Within DFT-PBEsol, cesium sodium yttrium chloride in No. 225 (remark: without LO-TO splitting) is found to have an ω_max(Γ) of 285 cm^-1. Experiment gives it a highest zone-centre phonon of 285 cm⁻¹ (Raman spectroscopy).
BiIn4N3 in No. 215 was studied in DFT-PBEsol, where its polycrystalline longitudinal sound velocity equals 3.834 km/s, its polycrystalline shear wave velocity equals 1.424 km/s and its θ_D from the mean sound velocity equals 177.8 K.